Calculated properties

[r²SCAN shifted to the HSE06 gap] Tl4CdPu3O12 (space group Im-3m): refractive index at long wavelengths = 2.60, electronic permittivity = 6.78, refractive index at 589 nm = 3.57, onset of direct absorption at 1 per μm = 1.97 eV, calculated onset above band gap = 0.10 eV, onset of direct absorption at 10 per μm = 2.01 eV
[DFT (r2SCAN)] Y3FeIn3Ge2 (space group P-62m): quadrupole coupling size (In) = 254 MHz, highest NQR line (In) = 42.3 MHz, field gradient Vzz (Ge) = -8.48 ×10²¹ V/m², field gradient's asymmetry (Ge) = 0.00, quadrupole coupling size (Ge) = 40.2 MHz, highest NQR line (Ge) = 6.70 MHz
[DFT (r2SCAN)] Mg3Pd4Si (space group I4/mmm): interband ε2 (0.5 eV) = 67, interband ε2 (0.75 eV) = 23, interband ε2 (1 eV) = 17, interband ε2 (1.25 eV) = 9.9, interband ε2 (1.5 eV) = 6.4, interband ε2 (2 eV) = 5.0
[r²SCAN+U] Ni2CrO2(BO3) (space group Pbam): elastic constant (C11) = 352 GPa, elastic constant (C12) = 139 GPa, elastic constant (C13) = 125 GPa, elastic constant (C22) = 413 GPa, elastic constant (C23) = 104 GPa, elastic constant (C33) = 305 GPa
[DFT (r2SCAN)] cubic SRO: volume = 12.2 Å³ per atom [experiment: SrRuO3 (Pnma): volume = 12.08 Å³/atom (diffraction)]
[r²SCAN+rVV10] C12H10F3N3O (space group P-1): energy above hull = 321 meV/atom, cohesive energy = 4.98 eV/atom, density = 1.58 g/cm³
[hybrid DFT (HSE06)] Cs2RbMgF6 (cesium rubidium magnesium fluoride) (space group Fm-3m): calculated least direct gap = 0.71 eV
[DFT (r2SCAN)] YIrSi2 (yttrium iridium silicide) (space group Cmcm): interband ε2 (0.5 eV) = 48, interband ε2 (0.75 eV) = 35, interband ε2 (1 eV) = 25, interband ε2 (1.25 eV) = 18, interband ε2 (1.5 eV) = 15, interband ε2 (2 eV) = 14
[DFT (r2SCAN)] InAl2Ge2 (indium aluminum germanide) (space group P-3m1): field gradient Vzz (In) = 0.55 ×10²¹ V/m², field gradient's asymmetry (In) = 0.00, quadrupole coupling size (In) = 10.4 MHz, highest NQR line (In) = 1.73 MHz, field gradient Vzz (Al) = 0.87 ×10²¹ V/m², field gradient's asymmetry (Al) = 0.00
[DFT (r2SCAN)] Hf3Ni2Ir (space group Cmmm): nearest neighbours (Hf–Ni) = 2.63 Å, nearest neighbours (Hf–Ir) = 2.75 Å
[DFT (r2SCAN)] CaLaGaGe (calcium lanthanum gallium germanide) (space group Amm2): interband ε2 (0.5 eV) = 19, interband ε2 (0.75 eV) = 18, interband ε2 (1 eV) = 17, interband ε2 (1.25 eV) = 18, interband ε2 (1.5 eV) = 16, interband ε2 (2 eV) = 14
[r²SCAN+U] PuO2(SO4) (space group P21/c): mean Bader charge (Pu) = 2.85 e, mean Bader charge (S) = 4.12 e, mean Bader charge (O) = -1.16 e